formula & space group & case & functional & remark & calculated band gap E$_{g}$ [eV] & experiment \\
\hline
molybdenum diselenide & P$\bar{6}$m2, hexagonal & at 0.5 gigapascals & DD-RSH-CAM & - & 1.80 & MoSe2 (P-6m2): optical gap = 1.64 eV (film, 1 layer, 12 K, micro-photoluminescence) \\
S$_{6}$SnTaZr & Cm, monoclinic & +1% isotropic strain within the (001) plane & LAK & - & 0.00 & - \\
Ni$_{3}$V & P6$_{3}$/mmc, hexagonal & lattice parameters set to VCu$_{3}$ values & OFR2 & - & 0.00 & - \\
STe$_{3}$Zn$_{4}$ & P3m1, trigonal & - & HSE06 & - & 1.40 & - \\
BaNiO3 & P63mc & +2% biaxial strain in the (10-10) plane & HSE06 & - & 3.07 & - \\
AgBC$_{4}$N$_{3}$P & R3m, rhombohedral & under uniaxial strain of +2.4% in the [11$\bar{2}$0] direction & PBE0-1/3 & - & 6.45 & - \\
C$_{18}$H$_{12}$F$_{4}$ & P$\bar{1}$, triclinic & under uniaxial strain of -1% in the [010] direction & r²SCAN+D3(BJ) & - & 1.61 & - \\
C$_{4}$MoSi$_{2}$Ta & P3m1, trigonal & P3m1 ordering, 10% unlike pairs & N12-SX & - & 0.00 & - \\
Ba2GeSe4 & P21/m & +2% biaxial strain in the (100) plane & PBEsol & - & 1.35 & - \\
Hf$_{4}$Mo & C2/m, monoclinic & - & rev-vdW-DF2 & - & 0.00 & - \\
Al$_{3}$NiW$_{2}$ & R$\bar{3}$m, rhombohedral & - & OFR2 & - & 0.00 & - \\
KNaBeGeCl6 & R3 & - & optB88-vdW & - & 4.24 & - \\
Al2TeO6 & P-31m & - & HSE03 & - & 3.49 & - \\
Al$_{2}$N$_{4}$SnZn & Pm, monoclinic & Pm ordering, 62% unlike pairs & HSE06 & - & 1.58 & - \\
InOPZn & Pmc2$_{1}$, orthorhombic & under uniaxial strain of -2.25% in the [100] direction & v2-sregTM & - & 0.00 & - \\
AlO$_{4}$W & C2/m, monoclinic & +2% isotropic strain within the (100) plane & PBEsol & - & 1.03 & - \\
CuAgHgSiSe2Te2 & C2 & - & HSE06 & - & 0.82 & - \\
C$_{6}$H$_{6}$N$_{2}$O$_{2}$Te & P$\bar{1}$, triclinic & - & r²SCAN+D3(BJ) & - & 2.33 & - \\
wurtzite cadmium telluride & P6$_{3}$mc, hexagonal & - & WC & - & 0.56 & CdTe (P63mc): band gap = 1.47 eV (film, UV-Vis absorption) \\
Al$_{5}$Sc$_{3}$ & Cmmm, orthorhombic & - & HSE06 & - & 0.00 & - \\
La2FeAlO6 & P4/mmm & - & HSE06 & - & 2.39 & - \\
A15 AuV$_{3}$ & - & under uniaxial strain of +0.5% in the [001] direction & HSE06 & - & 0.00 & unstrained AuV3 (A15, Pm-3n): band gap = 0 eV (a metal, no gap) \\
Ba$_{2}$GaNbO$_{6}$ & Fm$\bar{3}$m, cubic & - & HSE06 & - & 4.93 & - \\
InSbTe$_{2}$ & R3m, rhombohedral & - & r²SCAN+rVV10 & - & 0.00 & - \\
CdNbO$_{3}$ & R$\bar{3}$m, rhombohedral & lattice parameters set to CuNbO$_{3}$ values & PBEsol & doubtful: a control may not isolate what it is meant to, or may not be quite as described & 0.00 & - \\
CdIn$_{2}$O$_{6}$Si & R3, rhombohedral & under uniaxial strain of +3% in the [0001] direction & rMS-RPBEl & - & 1.51 & - \\
Cd$_{4}$SSe$_{3}$ & Pmm2, orthorhombic & lattice parameters set to Hg$_{4}$SSe$_{3}$ values & GW (G0W0@PBE) & - & 1.22 & - \\
Au$_{3}$Pt$_{5}$ & R$\bar{3}$m, rhombohedral & - & LDA & - & 0.00 & - \\
Al$_{5}$CoFe$_{4}$ & P4/mmm, tetragonal & - & BEEF-vdW & - & 0.00 & - \\
M-Nb2O5 & I4/mmm & - & r²SCAN & - & 1.98 & Nb2O5 (phase not stated): band gap = 3.4 eV (n-type) \\
C$_{3}$N$_{6}$Y$_{2}$ & C2/m, monoclinic & under uniaxial strain of +2% in the [010] direction & HSE06 & - & 3.72 & - \\
CdPd$_{5}$Sb & P4/mmm, tetragonal & - & HSE06 & - & 0.00 & - \\